According to rVV10, Sn2PtSe3S3 in P1 has a volume per atom of 24.1 Å^3/atom. In the lab, Y2In (P63/mmc) shows a volume of 28.26 Å³/atom (diffraction). According to SevenNet-l3i5 (machine-learned potential), the Y-In compound Y2In in P6_3/mmc has a volume per atom of 28.6 Å^3/atom. According to DFT (LDA), KHClI in Pm (at 2 GPa) has a volume per atom of 24.7 Å^3/atom. At the optB88-vdW level, ordered SnS0.5Se0.5Te in P3m1 shows a volume per atom of 29.4 Å^3/atom. At the PBEsol+D3 level, Cs2SnCl5Br in I4mm shows a volume per atom of 30.9 Å^3/atom. At the GAM level, the Ti-Pt compound Ti2Pt in I4/mmm shows a volume per atom of 16.2 Å^3/atom. According to DFT-HSE06, Rh5Sb3 (rhodium antimonide) in Cmmm has a volume per atom of 16.1 Å^3/atom. In experiments on LuPd2Sn (Fm-3m), the volume is 18.34 Å³/atom (diffraction). At the DFT-HSE06 level, LuPd2Sn in Fm-3m shows a volume per atom of 18.7 Å^3/atom. At the PBEsol+D3(BJ) level, zinc-blende MgSe in F-43m shows a volume per atom of 25.3 Å^3/atom. According to DFT-HSE06, the Fe-Pt compound FePt4 in C2/m (remark: doubtful) has a volume per atom of 14.8 Å^3/atom. At the DFT-PBEsol level, Sr4SbTe2Cl in I4/mmm (-1.2% biaxial strain parallel to (100)) shows a volume per atom of 34.1 Å^3/atom. According to DFT-PBEsol, Y2ScGaN4 in Pmmm has a volume per atom of 12.6 Å^3/atom. According to DFT-r2SCAN, the Ba-Sr-Zn compound BaSr2Zn in P4mm has a volume per atom of 44.3 Å^3/atom. At the DFT-r2SCAN level, CdZn3Se4 in Pmm2 shows a volume per atom of 24.1 Å^3/atom. At the DFT-PBEsol level, ordered AgAlS0.5Se1.5 in C2 (+1.2% uniaxial strain parallel to [100]) shows a volume per atom of 23.1 Å^3/atom. According to MACE-MPA-0 (machine-learned potential), the Mn-Rh-Ga compound MnRh2Ga in Fm-3m has a volume per atom of 14.0 Å^3/atom.